Within r2SCAN, InAl3N4 [P3m1] (at 16 GPa) is found to have a lowest zone-center optical phonon frequency (negative if imaginary) of 90.73 1/cm, an average lattice thermal conductivity at room temperature of 117.0 W m⁻¹ K⁻¹, a κ_L perpendicular to c at room temperature of 156.6 W m⁻¹ K⁻¹, a c-axis lattice thermal conductivity at room temperature of 37.61 W m⁻¹ K⁻¹ and an isotopically pure lattice thermal conductivity κ_pure at room temperature, averaged over x, y and z of 117.6 W m⁻¹ K⁻¹. Within HSE06, AlSb3S2Se4 [Cm] is found to have a calculated direct gap E_g,dir of 1.999 eV. Experimentally, CuGaS2 (I-42d) has a Debye temperature of 356 K (limit T to 0 K). CuAu-ordered CuGaS2 [P-4m2] was studied in LDA, where its θ_D^el equals 377.0 K. Within LDA, BaSrIn2O6 [Fm-3m] is found to have a cell volume per atom of 14.0 Å^3/atom. Within PBEsol, HgMg3Te4 [Amm2] is found to have a cell volume per atom of 33.6 Å^3/atom. LaAgIn3 [I4mm] was studied in HSE06 (remark: doubtful: it includes the strain energy of another functional's geometry), where its enthalpy of formation equals -0.46 eV/atom. Within HISS+SOC, TaAl3 [Pm-3m] (remark: without LO-TO splitting) is found to have a maximum zone-center phonon frequency (no LO-TO splitting) of 346 1/cm. Within r2SCAN, Mg3ZrRh4 [R-3m] is found to have an electron-phonon resistivity at 300 K of 6.6 μΩ-cm. Al5AsSb4 [I-4m2] was studied in PET-MAD-S 1.6 (machine-learned potential), where its lowest zone-center optical phonon frequency (negative if imaginary) equals 54.45 1/cm, its average lattice thermal conductivity at room temperature equals 31.43 W m⁻¹ K⁻¹, its κ_L perpendicular to c at room temperature equals 35.38 W m⁻¹ K⁻¹ and its isotopically pure lattice thermal conductivity κ_pure at room temperature, averaged over x, y and z equals 32.13 W m⁻¹ K⁻¹. MnCoSe2 [P-4m2] was studied in rVV10+SOC (remark: doubtful), where its density of states within about 0.2 eV of the Fermi energy equals 0.993 states/eV per atom, its largest local magnetic moment (spin contribution) equals 2.610 Bohr magnetons and its magnitude of the largest atomic orbital magnetic moment equals 0.083 Bohr magnetons. When MgZn2Se3 (alloy, P63mc) is measured, the thermal conductivity is 2.287 W/(m K) (295 K, photopyroelectric calorimetry). Within PET-MAD-S 1.6 (machine-learned potential), MgZn2Se3 [Pmn21] is found to have a lowest zone-center optical phonon frequency (negative if imaginary) of 44.37 1/cm, an average lattice thermal conductivity at room temperature of 13.26 W m⁻¹ K⁻¹ and an isotopically pure lattice thermal conductivity κ_pure at room temperature, averaged over x, y and z of 13.99 W m⁻¹ K⁻¹. Na2SnGeCl6 [R3] was studied in r2SCAN, where its enthalpy of formation equals -1.45 eV/atom.